Computed values

According to PET-OMat-S (machine-learned potential), CSi3 (P3m1) has a V/N of 14.8 Å³ per atom.
According to PET-OMAD-S (machine-learned potential), ZrV2C2 (R-3m) has a V/N of 11.5 Å³ per atom.
According to GGA-PBEsol, BaSr2FeO5 (Immm) (AFM stacking of FM (110) layers) has a V/N of 14.2 Å³ per atom.
According to GGA-PBEsol, PbGeP2 (I-42d) has a V/N of 22.9 Å³ per atom.
Measurements on C4H10N2O2 (Pnma) find a volume of 10.03 Å³/atom (293 K, diffraction). According to rVV10, C4H10N2O2 (Pnma) has a V/N of 9.4 Å³ per atom.
At the GGA-PBEsol level, Ti2Rh (I4/mmm) shows a V/N of 14.8 Å³ per atom.
According to PET-OMat-S (machine-learned potential), Zr6NO (R-3) has a V/N of 18.1 Å³ per atom.
According to r²SCAN, MnFe3Pt (I4mm) has a V/N of 13.1 Å³ per atom.